First-principles data

zinc-blende GaN by rev-vdW-DF2 => polycrystalline longitudinal sound velocity 7.220 km s⁻¹, transverse sound velocity vt of the polycrystalline aggregate 4.135 km s⁻¹, Debye characteristic temperature from elastic data 601.0 K; vs lab value: GaN (P63mc): longitudinal speed of sound = 7.799 km/s (single crystal, average of measured single-crystal elastic constants), transverse speed of sound = 4.44 km/s (from the single-crystal elastic constants); GaN (wurtzite, P63mc): Debye temperature = 600 K
Ga4Sb2AsP (space group P-42m) by PET-OMat-S (machine-learned potential) => polycrystalline longitudinal sound velocity 4.438 km s⁻¹, transverse sound velocity vt of the polycrystalline aggregate 2.616 km s⁻¹, Debye characteristic temperature from elastic data 291.1 K
Al2GaInSb4 (space group I-42m, tetragonal) by SevenNet-0 (machine-learned potential) => polycrystalline longitudinal sound velocity 3.623 km s⁻¹, transverse sound velocity vt of the polycrystalline aggregate 1.752 km s⁻¹, Debye characteristic temperature from elastic data 185.2 K
NaH (space group Fm-3m) by rev-vdW-DF2 => polycrystalline longitudinal sound velocity 6.474 km s⁻¹, transverse sound velocity vt of the polycrystalline aggregate 4.123 km s⁻¹, Debye characteristic temperature from elastic data 566.0 K
rock-salt MgO by DFT (PBE) => polycrystalline longitudinal sound velocity 9.456 km s⁻¹, transverse sound velocity vt of the polycrystalline aggregate 5.860 km s⁻¹, Debye characteristic temperature from elastic data 905.9 K; vs lab value: longitudinal speed of sound = 9.661 km/s, transverse speed of sound = 6.04 km/s (rock salt, 293 K, Hill average of single-crystal constants, resonance), Debye temperature = 946 K (limit as T approaches 0 K)
fcc Co by MEAM (force field) => polycrystalline longitudinal sound velocity 5.942 km s⁻¹, transverse sound velocity vt of the polycrystalline aggregate 3.159 km s⁻¹, Debye characteristic temperature from elastic data 471.8 K; vs lab value: Debye temperature = 410 K (cubic); Co (P63/mmc): longitudinal speed of sound = 5.732 km/s, transverse speed of sound = 3000 m/s
half-Heusler PtHfGe by PET-MAD-S 1.6 (machine-learned potential) => polycrystalline longitudinal sound velocity 4.204 km s⁻¹, transverse sound velocity vt of the polycrystalline aggregate 2.062 km s⁻¹, Debye characteristic temperature from elastic data 257.8 K
Al4LiNa3O8 (space group C2, monoclinic) by DFT (PBEsol) => polycrystalline longitudinal sound velocity 7.105 km s⁻¹, transverse sound velocity vt of the polycrystalline aggregate 3.872 km s⁻¹, Debye characteristic temperature from elastic data 559.3 K
RbAsO3 (space group Pm-3m, cubic) by MACE-MPA-0 (machine-learned potential) => polycrystalline longitudinal sound velocity 6.169 km s⁻¹, transverse sound velocity vt of the polycrystalline aggregate 3.914 km s⁻¹, Debye characteristic temperature from elastic data 558.0 K
Al4NiPtIrRu (space group Pmmm, orthorhombic) by DFT (PBEsol) => polycrystalline longitudinal sound velocity 5.673 km s⁻¹, transverse sound velocity vt of the polycrystalline aggregate 2.976 km s⁻¹, Debye characteristic temperature from elastic data 420.7 K
PdFe (space group P63/mmc, hexagonal) by DFT (PBEsol) => polycrystalline longitudinal sound velocity 5.325 km s⁻¹, transverse sound velocity vt of the polycrystalline aggregate 2.651 km s⁻¹, Debye characteristic temperature from elastic data 374.3 K
Al2In2As2SbP (space group Pm, monoclinic) by DFT (PBE) => polycrystalline longitudinal sound velocity 4.641 km s⁻¹, transverse sound velocity vt of the polycrystalline aggregate 2.618 km s⁻¹, Debye characteristic temperature from elastic data 288.4 K
zinc-blende CdTe (space group F-43m) by CHGNet 0.3.0+D3(BJ) (machine-learned potential) => polycrystalline longitudinal sound velocity 2.443 km s⁻¹, transverse sound velocity vt of the polycrystalline aggregate 0.564 km s⁻¹, Debye characteristic temperature from elastic data 58.82 K; vs lab value: longitudinal speed of sound = 3.4 km/s (zincblende, 300 K), transverse speed of sound = 1.7 km/s (zincblende, 300 K), Debye temperature = 158 K (sphalerite, best fit to thermal property data)
Ga3BP4 (space group P-43m) by PET-MAD-S 1.6 (machine-learned potential) => polycrystalline longitudinal sound velocity 6.753 km s⁻¹, transverse sound velocity vt of the polycrystalline aggregate 4.055 km s⁻¹, Debye characteristic temperature from elastic data 511.7 K
GaBAl10N12 (space group P1, triclinic) by PET-MAD-S 1.6+D3(BJ) (machine-learned potential) => polycrystalline longitudinal sound velocity 10.37 km s⁻¹, transverse sound velocity vt of the polycrystalline aggregate 6.079 km s⁻¹, Debye characteristic temperature from elastic data 932.2 K
osbornite (TiN) by GFN1-xTB (tight binding) => polycrystalline longitudinal sound velocity 8.187 km s⁻¹, transverse sound velocity vt of the polycrystalline aggregate 4.302 km s⁻¹, Debye characteristic temperature from elastic data 684.3 K; vs lab value: longitudinal speed of sound = 9.4 km/s (Brillouin scattering), transverse speed of sound = 5.72 km/s (Brillouin scattering), Debye temperature = 636 K (B1, calorimetric, computed per mole of metal atoms only, low-temperature specific heat)
Cd2ZnMg3Te6 (space group Cm, monoclinic) by DFT (PBEsol) => polycrystalline longitudinal sound velocity 3.504 km s⁻¹, transverse sound velocity vt of the polycrystalline aggregate 1.705 km s⁻¹, Debye characteristic temperature from elastic data 178.4 K
CoPdNi (space group P3m1) by DFT (PBEsol) => polycrystalline longitudinal sound velocity 5.763 km s⁻¹, transverse sound velocity vt of the polycrystalline aggregate 3.042 km s⁻¹, Debye characteristic temperature from elastic data 442.2 K
GaB3P4 (space group P-43m, cubic) by SevenNet-0 (machine-learned potential) => polycrystalline longitudinal sound velocity 6.865 km s⁻¹, transverse sound velocity vt of the polycrystalline aggregate 3.474 km s⁻¹, Debye characteristic temperature from elastic data 486.6 K
InGa2AlSbAs3 (space group Cm) by DFT (PBE) => polycrystalline longitudinal sound velocity 4.424 km s⁻¹, transverse sound velocity vt of the polycrystalline aggregate 2.571 km s⁻¹, Debye characteristic temperature from elastic data 284.6 K
AlGa2As3 (space group Cmc21, orthorhombic) by DFT (PBEsol) => polycrystalline longitudinal sound velocity 5.143 km s⁻¹, transverse sound velocity vt of the polycrystalline aggregate 2.911 km s⁻¹, Debye characteristic temperature from elastic data 338.9 K
Li3TlTe3 (space group Pm-3m) by PET-MAD-S 1.6 (machine-learned potential) => polycrystalline longitudinal sound velocity 3.062 km s⁻¹, transverse sound velocity vt of the polycrystalline aggregate 1.654 km s⁻¹, Debye characteristic temperature from elastic data 175.2 K
Mg4Li4AsP3 (space group P-43m, cubic) by DFT (PBEsol) => polycrystalline longitudinal sound velocity 7.015 km s⁻¹, transverse sound velocity vt of the polycrystalline aggregate 4.324 km s⁻¹, Debye characteristic temperature from elastic data 540.6 K
ordered Si0.5Ge2.5N4 (space group R-3m, rhombohedral) by MACE-MPA-0 (machine-learned potential) => polycrystalline longitudinal sound velocity 8.342 km s⁻¹, transverse sound velocity vt of the polycrystalline aggregate 5.154 km s⁻¹, Debye characteristic temperature from elastic data 788.4 K